Simulation summary

compound	symmetry	case	method	remark	result	experimental value
La3Ag	P63/mmc	under an applied pressure of 1 GPa	GGA-PBEsol	-	density of states within about 0.2 eV of the Fermi energy 1.250 states/eV per atom	-
CrCo2Si	Fm-3m	-	GGA-PBEsol	-	average volume per atom 10.9 A^3/atom	-
ScHF	F-43m	-	GGA-PBE	-	ΔE_f -1.79 eV atom⁻¹	-
Li2CdSiTe4	I-4	strained +6.75% in shear between [100] and [001]	GGA-PBE	-	⟨d_NN⟩ 2.638 Å; shortest Te–neighbor distance in the first coordination shell 2.533 Å; d_max from Te to its first coordination shell 2.879 Å	-
indium monoselenide	-	isolated sheet, biaxial strain ε_∥ = +2.4%	rSCAN	doubtful	harmonic mean of the directional hole effective masses 2.521 mₑ	-
cubic molybdenum monocarbide	Fm-3m	-	PET-MAD-S 1.6 (machine-learned potential)	-	average volume per atom 10.4 A^3/atom	-
B2PN	-	isolated sheet	r2SCAN meta-GGA	-	electron affinity χ 2.97 eV	-
In2Cu	Fm-3m	-	GGA-PBEsol	-	density of states within about 0.2 eV of the Fermi energy 0.336 states/eV per atom; Fermi-surface average of v_F 12.72 10⁵ m/s	-
potassium tetrachloropalladate(II)	P4/mmm	(001) biaxial strain, ε = +1.5%	GW (G0W0 from PBE)	-	computed E_g^dir 4.025 eV	unstrained K2PdCl4 (P4/mmm): optical gap = 1.83 eV (single crystal, 8 K, optical absorption)
LuYCo4	F-43m	ferromagnetic order	GGA-PBE	-	density of states within about 0.2 eV of the Fermi energy 1.107 states/eV per atom; spin polarisation near the Fermi level -66.21 %; maximum spin magnetic moment on a single atom 1.118 Bohr magnetons	-
WMoTeSe3	P1	uniaxially strained by +2% along [001], zero transverse strain	rVV10	doubtful: it relaxed to a cell whose proportions differ from the given one's by over 8%	harmonic mean of the directional hole effective masses 1.028 mₑ; total energy per atom referenced to zero strain 4.105 meV per atom; applied uniaxial stress (σ > 0 for tension) 2.827 GPa	-
SnGe7O8	Cm	-	r2SCAN+rVV10	-	m_e* 0.56 mₑ	-
Fe5Co3Ni2	Cmmm	-	GGA-PBE	-	ΔE_f 0.00 eV atom⁻¹	-
ZrAl2Sn	Pmm2	+2% uniaxial strain along [100], other dimensions held	GGA-PBE	doubtful	Fermi-surface average of v_F 4.693 10⁵ m/s	-
AlGe2TaO6	P4/mmm	with the lattice vectors of ScGe2TaO6	GGA-PBE	-	computed E_g^dir 1.383 eV	-
phosphorus	Cmce	under biaxial strain of +2.4% in the (010) plane, other dimensions fixed	PBE+D3(BJ)	-	⟨d_NN⟩ 2.250 Å; shortest P–neighbor distance in the first coordination shell 2.250 Å; d_max from P to its first coordination shell 2.257 Å	-